Calculated properties

[DFT (r2SCAN)] tetragonal titanium dioxide (TiO₂) in I4/m, N incorporated on the O sublattice (2-fold site), 1 in 24: cell parameter a = 8.713 Å, c lattice constant = 3.769 Å, avg. dopant–NN distance (2 neighbors) = 1.873 Å, per-atom volume change ΔV/V0 = 0.530 %
[DFT (PBEsol)] orthorhombic Al₃Ni₁₃ in Amm2, Zn incorporated on the Al sublattice (next to 2 Al and 10 Ni), 1 in 6: cell parameter a = 5.055 Å, b-axis lattice constant = 8.025 Å, c lattice constant = 8.540 Å, avg. dopant–NN distance (12 neighbors) = 2.506 Å, per-atom volume change ΔV/V0 = -0.097 %
[DFT (r2SCAN)] stannite-type SnCdCu₂Te₄, Fe incorporated on the Cu sublattice, 1 in 8: cell parameter a = 6.266 Å, c lattice constant = 12.40 Å, avg. dopant–NN distance (4 neighbors) = 2.618 Å, per-atom volume change ΔV/V0 = 0.644 %
[DFT (r2SCAN)] hexagonal Ti₃C₂Si in P6₃/mmc, Nb incorporated on the Ti sublattice (3-fold site), 1 in 24: cell parameter a = 3.069 Å, c lattice constant = 17.71 Å, avg. dopant–NN distance (3 neighbors) = 2.138 Å, per-atom volume change ΔV/V0 = 0.267 %
[DFT (PBEsol)] NdPdSb2 in P4/nmm: cell parameter a = 4.386 Å, c lattice constant = 9.797 Å [lab value: a = 4.44, c = 9.703 Å (diffraction)]
[DFT (r2SCAN)] tetragonal Ni₅MnP in P4/mmm, Cu incorporated on the Ni sublattice (11-fold site), 1 in 20: cell parameter a = 3.573 Å, c lattice constant = 6.263 Å, avg. dopant–NN distance (2 neighbors) = 2.302 Å, per-atom volume change ΔV/V0 = 0.638 %
[DFT (r2SCAN)] stannite Cu2HgSnSe4 in I-42m: cell parameter a = 5.868 Å, c lattice constant = 11.48 Å, calculated density = 6.402 g/cc, average nearest-neighbor distance = 2.474 Å, average distance from Se to its 4 nearest neighbors = 2.528 Å [lab value: a = 5.829 Å (powder X-ray diffraction), density = 6.45 g/cm³ (tetragonal, experimental density)]
[DFT (r2SCAN)] monoclinic Co₂AsO₄Cl in P2₁/m, Ge incorporated on the As sublattice, 1 in 4: cell parameter a = 4.944 Å, b-axis lattice constant = 6.632 Å, c lattice constant = 6.768 Å, avg. dopant–NN distance (4 neighbors) = 1.755 Å, per-atom volume change ΔV/V0 = -0.346 %